Calculated properties

With LDA, we obtain for ZrSn2GeSi2N8 (Pm) a computed band gap of 1.51 eV. With PBEsol, we obtain for PbCs₂GeO₄ (C2) a mean electron effective mass of 1.24 electron masses. With PBEsol, we obtain for B1 SiC (+2.4% uniaxial strain along [111]) a volume of 8.5 Å³ per atom. Measurements on unstrained SiC (R3m) find a volume of 10.34 Å³/atom (diffraction). Calculations on a nanosheet of GaIn₅Se₆ (+1% biaxial strain in its plane) with PBEsol yield a computed smallest direct gap of 1.579 eV.